When alpha-Li₂O (biaxial ε∥ = +1.2%, (110) plane) is calculated with DFT-PBEsol, the cell volume per atom is 8.2 Å³ per atom. Experimentally, unstrained Li2O (Fm-3m) has a volume of 8.22 Å³/atom (diffraction). We ran GFN1-xTB (tight binding) on SnSiGe₂ (space group Pm) (uniaxial strain ∥ [001]: +2%) and found that its cell volume per atom is 25.5 Å³ per atom. When MoWSe₄ (space group P3m1) is calculated with rVV10, the cell volume per atom is 21.1 Å³ per atom. When HfWTi3C5 (space group R3m) (-1.5% biaxial strain in the (0001) plane) is calculated with DFT-PBEsol, the cell volume per atom is 10.2 Å³ per atom.